Calculated properties

GGA-PBEsol gives ordered Ba0.5Ca0.5NbO3 [P4/mmm] ((001) in-plane biaxial strain of -4.5%) a strain component in the direction normal to (001) of 2.726 %.
PET-OMat-S (machine-learned potential) predicts that alumotantite (AlO4Ta) (ε = +2% along [010], all other strain components zero) has an E_strained − E_unstrained of 4.905 meV atom⁻¹ and a uniaxial tensile stress (negative in compression) of 7.491 GPa.
GGA-PBE predicts that barium titanium tin oxide (Ba2TiSnO6) [P4/mmm] has an E_f of -2.59 eV/atom.
Experimentally, unstrained Bi2Se3 (rhombohedral alpha, R-3m) has a band gap of 0.35 eV. HSE06@PBE predicts that bismuth selenide (Bi2Se3) [Pnma] ((100) in-plane biaxial strain of +2%) has a calculated band gap of 1.30 eV.
GGA-PBE gives ErNiAs [P63/mmc] an E_f of -1.05 eV/atom.
r²SCAN predicts that manganese nickel silver oxide (Mn3Ni4AgO12) [R-3] has a net spin moment of 0.70 Bohr magnetons per atom.
GGA-PBE gives CaClNSr [R3m] ((0001) in-plane biaxial strain of +3.6%) a cell volume per atom of 22.5 Å³ per atom.
GGA-PBE predicts that Cd3Hg3STe5 [Pmmm] has a cell volume per atom of 27.6 Å³ per atom.
PET-MAD-S 1.6 (machine-learned potential) predicts that titanium vanadium nitride (Ti3V2N5) [Immm] (under uniaxial strain of -1.5% in the [100] direction) has an E_strained − E_unstrained of 2.258 meV atom⁻¹ and a uniaxial tensile stress (negative in compression) of -5.284 GPa.
r²SCAN predicts that barium strontium titanium oxide (Ba2SrTi3O9) [Cmmm] has a cell volume per atom of 12.5 Å³ per atom.
GGA-PBE predicts that intermetallic NbTi [Pm-3m] has a cell volume per atom of 17.4 Å³ per atom.
PET-OMat-S (machine-learned potential) gives As2Cl2Co2Ni [Cm] an E_f of -0.18 eV/atom.
r²SCAN predicts that titanium platinum palladium silicide (Ti2PtPdSi4) [Pm] (under 7.5 GPa) has an electronic DOS in a window of about ±0.2 eV centered on the Fermi energy of 0.352 states/eV per atom.
GGA-PBE gives layered LiNiO2 [R-3m] (remark: doubtful: the average over energy may be far from the value at the Fermi level itself, and can even change the other way) an electronic DOS in a window of about ±0.2 eV centered on the Fermi energy of 0.615 states/eV per atom.
GGA-PBE predicts that α-VSO5 [P4/n] (spins ferromagnetic) has a maximum site-projected spin moment of 1.153 μB.
GGA-PBEsol gives copper aluminum tungsten oxide (CuAlW2O8) [C2/c] an E_f of -2.16 eV/atom.
GGA-PBE gives CeSbSi2Ti2 [P4mm] (remark: doubtful) an electronic DOS in a window of about ±0.2 eV centered on the Fermi energy of 1.827 states/eV per atom.
GGA-PBE gives niobium cobalt boride (Nb3Co3B) [Fd-3m] a net spin moment of 0.23 Bohr magnetons per atom.
GGA-PBEsol predicts that ordered KCl0.5Br0.5 [R-3m] has a calculated minimum direct band gap of 4.539 eV.
SevenNet-l3i5 (machine-learned potential) gives lanthanum zinc silicide (LaZn3Si2) [P6/mmm] a softest optical mode frequency at q = 0 (negative if unstable) of 55.61 cm⁻¹.
GGA-PBE gives vacancy-ordered double perovskite Cl6Cs2Mo an elastic tensor component C44 of 5.35 GPa, a maximum site-projected spin moment of 1.606 μB, a Poisson's ratio (Voigt–Reuss–Hill average) of 0.316, a longitudinal sound velocity vl (polycrystalline) of 2.120 km/s, a S-wave velocity of the polycrystalline material of 1.099 km/s and a Debye temperature derived from elastic moduli of 114.7 K.
GGA-PBEsol gives AsB6N5 [Cm] a calculated minimum direct band gap of 1.062 eV.
In the lab, Ta2O5 (phase not stated) shows a density of 8.02 g/cm³. GGA-PBE predicts that tantalum oxide (Ta2O5) [Pmmn] has a unit-cell parameter a of 3.864 Å, a cell length b of 13.11 Å, a c-axis length of 3.909 Å, a density of 7.414 g cm⁻³, a ⟨dNN⟩ of 1.912 Å and a shortest Ta–X distance (X in the first shell) of 1.866 Å.
mBJ gives cobalt oxide (Co3O4) [Fd-3m] (under 4.5 GPa) a net spin moment of 1.11 Bohr magnetons per atom.